crystal  symmetry  method  remark  result  lab value
monoclinic FePS3  No. 12  revTPSS  it relaxed far from the starting structure  computed band gap 0.80 eV  -
α-NbO2  -  PBE  -  computed direct gap Eg^dir 0.59 eV  -
tetragonal TiAu2 intermetallic  No. 139  OFR2  in its own antiferromagnetic order  magnetic moment per atom 0.00 μB per atom  -
Pb7Bi4Se13  C2/m  SCAN  -  unit-cell edge length a 14.162 Å; b lattice parameter 4.240 Å; c 23.780 Å; interaxial angle β 96.79 deg  a = 13.991, b = 4.262, c = 23.432 Å (300 K, on the paper's own axes)
cubic GdB6 (gadolinium boride)  No. 221  revPBE+D3  -  ΔEf -0.49 eV atom⁻¹  -
rhombohedral B4Fe3GdO12  No. 155  r2SCAN+rVV10  -  stiffness matrix element C33 215 GPa; stiffness matrix element C44 48.6 GPa; stiffness matrix element C66 70.7 GPa  -
tetragonal EuWO4 (europium tungsten oxide)  No. 88  r2SCAN+D4  -  unit-cell edge length a 5.361 Å; c 11.675 Å  a = 5.411, c = 11.936 Å (scheelite type)
AlN  F-43m  vdW-DF2  -  volume per atom 10.9 Å3/atom  AlN (P63mc): volume = 10.43 Å³/atom (diffraction)
orthorhombic BiNbO4 (bismuth niobium oxide)  No. 52  HSEsol  -  computed direct gap Eg^dir 4.41 eV  BiNbO4 (P-1): optical gap = 3.36 eV (at an unstated temperature, by diffuse reflectance, on a polycrystal)
Heusler alloy GeRu2Ti  -  PET-OMATPES (a learned potential that was trained on r2SCAN), at its own relaxed structure and not DFT's  -  volume per atom 13.8 Å3/atom  -
CsCl-type ClTl  -  RPBE  -  optical permittivity ε_opt 4.39  electronic permittivity = 5.1 (table mostly at 300 K)
blue vitriol (CuSO4·5H2O)  -  SCAN  -  unit-cell edge length a 5.940 Å; b lattice parameter 6.009 Å; c 10.625 Å; α 77.27 deg; interaxial angle β 82.36 deg; unit cell angle ∠(a, b) 72.75 deg  a = 5.968, b = 6.096, c = 10.637 Å (single crystal, 100 K, single-crystal X-ray diffraction, on the paper's own axes)